Q: What does hybrid DFT (HSE06) give for RaAc2O4 in Fd-3m?
A: The mean atomic volume is 22.8 Å³/atom.

Q: What does r2SCAN+rVV10 give for ZnS2 in P-421m?
A: The net magnetization is 0.00 μB per atom.

Experimentally, CrO3 (Ama2) has a volume of 14.71 Å³/atom (diffraction).
Q: What does r2SCAN+U+rVV10 give for CrO3 in Ama2?
A: The mean atomic volume is 13.7 Å³/atom.

Task: estimate the r2SCAN+rVV10 result for NbRhSn in F-43m.
Answer: ΔHf -0.58 eV/atom

Task: estimate the DFT (r2SCAN) result for Tl3Ho5 in I4/mcm (remark: 4f moments left out).
Answer: net magnetization 0.00 μB per atom

Task: estimate the DFT (r2SCAN) result for Be3TaHf2 in P63/mmc.
Answer: computed energy gap 0.00 eV

When CrN (cubic, Fm-3m) is measured, the density is 6.14 g/cm³ (theoretical density). When CrN (rock-salt, Fm-3m) is measured, the cohesive energy is 5.15 eV per atom.
Q: What does DFT (PBE) give for CrN in P63mc?
A: The density is 6.69 g/cm3, the energy above the convex hull of competing phases is -138 meV atom⁻¹, the crystal binding energy relative to isolated atoms is 5.21 eV/atom and the density of states at the Fermi level is 0.50 per eV per atom.

Task: estimate the DFT (r2SCAN) result for Mo2InRbO8 in P-3.
Answer: density 3.87 g/cm3, energy above the convex hull of competing phases 7 meV atom⁻¹ and crystal binding energy relative to isolated atoms 5.23 eV/atom

Task: estimate the hybrid DFT (HSE06) result for orthorhombic MgSiN2 in Pna21.
Answer: ΔHf -1.25 eV/atom

Q: What does DFT (r2SCAN) give for Sr4Li3As3F2 in R3m?
A: The mean atomic volume is 21.9 Å³/atom.

Q: What does DFT (PBE) give for TiC2 in P6/mmm?
A: The net magnetization is 0.00 μB per atom.

In the lab, CoBaO2 (P3121) shows a Néel temperature of 335 K (by magnetic susceptibility, on a powder).
Q: What does r2SCAN+U fit to orders, Monte Carlo give for CoBaO2 in P3121 (transition: Néel)?
A: The T_N (fit to magnetic configurations) is 176 K.